Simulation summary

Experimentally, unstrained TiO2 (P42/mnm) has a volume of 10.41 Å³/atom (diffraction). Buckingham (force field) predicts that titania-II (ε_biax = -1.5% in the (100) plane) has a volume per atom of 9.9 Å³/atom.

DFT (r2SCAN) gives FeCoPtNi (P4mm) a near-Fermi-level density of states (DOS, window half-width ≈ 0.2 eV) of 0.803 states/eV per atom, an avg. Fermi velocity vF of 3.021 10⁵ m/s, a spin polarisation in the vicinity of the Fermi level of -68.31 % and a maximum site-projected spin moment of 3.056 μB.